| formula | symmetry | case | method | remark | calculated E_gap [eV] | experiment |
|---|---|---|---|---|---|---|
| Sn₂ZrS₆ | - | atomically thin sheet | LDA | - | 0.7 | - |
| CdPbSeTe | Amm2, orthorhombic | pressurized to 2 GPa | r²SCAN | - | 0.0 | - |
| Cr2Fe2C | P4/mmm | +1% uniaxial strain along [001] | PBE | doubtful | 0.0 | - |
| Zr4CSb4 | I4/mmm | - | PBEsol | - | 0.0 | - |
| ordered W₀.₅Mo₀.₅N | P-3m1, trigonal | under biaxial strain of +3.6% in the (0001) plane | r²SCAN | - | 0.0 | - |
| Li2VBiO6 | R3 | - | B3LYP | - | 2.8 | - |
| InGa3As2Sb2 | Amm2 | +4.5% biaxial strain in the (010) plane, other dimensions held | r²SCAN | - | 0.0 | - |
| GaInO₃ | Cm, monoclinic | uniaxial strain ∥ [010]: -2% | HSEsol | - | 2.8 | unstrained GaInO3 (β-Ga2O3 type, C2/m): band gap = 3.3 eV (approximate) |
| HfSSe | P3m1, trigonal | +1.5% shear, axes [1-100] and [11-20] | PBE+D3(BJ) | - | 0.5 | - |
| cinnabar-type mercuric telluride | - | pressurized to 3 GPa | LDA | - | 0.0 | HgTe (F-43m) at ambient pressure: band gap = 0 eV (a semimetal, at an unstated temperature) |
| BiLiO₂ | R-3m, rhombohedral | - | PBEsol | - | 1.1 | - |
| 1T-platinum(IV) sulfide | - | - | HSE06 | - | 1.2 | band gap = 0.7 eV (powder, quoted from Hulliger) |
| titanium(IV) sulfide (TiS₂) | P6₃mc, hexagonal | lattice fixed to that of SnS₂ | rev-vdW-DF2 | - | 0.2 | unstrained TiS2 (CdI2 type, P-3m1): band gap = 0.3 eV (single crystal) |
| NbTaN | P3m1, trigonal | - | WC | - | 0.0 | - |
| Ti₃WCN₃ | P3m1, trigonal | uniaxial strain ∥ [11-20]: +1.5% | r²SCAN | - | 0.0 | - |
| Li2TaNbO6 | Amm2 | - | HSE06@PBE | - | 5.4 | - |
| cadmium sulphide (CdS) | P6₃mc, hexagonal | lattice fixed to that of CdSe | HSE06@PBE | - | 1.6 | unstrained CdS (greenockite, P63mc): band gap = 2.4 eV |
| NaCl-type calcium selenide | - | +3.38% shear, axes [001] and [110] | B3PW91 | - | 3.3 | unstrained CaSe (Fm-3m): band gap = 3.85 eV |
| NaBCl₄ | Cmcm, orthorhombic | - | HSE06@PBE | - | 7.0 | - |
| AlIn₂As₃ | Pm, monoclinic | uniaxial strain ∥ [100]: -2.4% | HSE06@PBE | - | 0.9 | - |
| Bi₂Ag₂Au | Cmce, orthorhombic | pressurized to 1 GPa | r²SCAN | - | 0.0 | - |
| Sn₃ZrS₈ | - | atomically thin sheet, uniaxially strained in-plane by +1.5%, normal to a shortest lattice vector, remaining dimensions unchanged | LDA | - | 0.5 | - |
| 8H-silicon carbide | P6₃mc, hexagonal | - | PBE | - | 1.8 | band gap = 2.86 eV (8H, indirect, exciton gap) |
| GaB₃N₃P | Pmm2, orthorhombic | - | rev-vdW-DF2 | - | 1.5 | - |
| CPb2O6 | C2 | - | mBJ | - | 1.0 | - |
| Sn₂AuLi | P-3m1, trigonal | uniaxial strain ∥ [0001]: -1.5% | LDA | - | 0.0 | - |
| Ga₆VNb | C2/m, monoclinic | +6.75% shear, axes [100] and [010] | PBE | - | 0.0 | - |
| BiSbO4 | Cmmm | on the lattice of BiVO4 | r²SCAN | - | 1.1 | - |
| ordered PbS₀.₈₇₅Se₀.₁₂₅ | Fmm2, orthorhombic | - | rev-vdW-DF2 | - | 1.0 | - |
| cubic LAO | - | under biaxial strain of -2% in the (111) plane | GW (G₀W₀@PBE) | - | 4.9 | unstrained LaAlO3 (amorphous): band gap = 5.6 eV |
| ordered Mg₁.₅Cd₁.₅P₂ | P-42m, tetragonal | - | PBE0 | - | 1.9 | - |
| rutile germania | - | under biaxial strain of -0.5% in the (001) plane | PBE | - | 1.7 | unstrained GeO2 (rutile, P42/mnm): optical gap = 5.35 eV (direct-allowed transition) |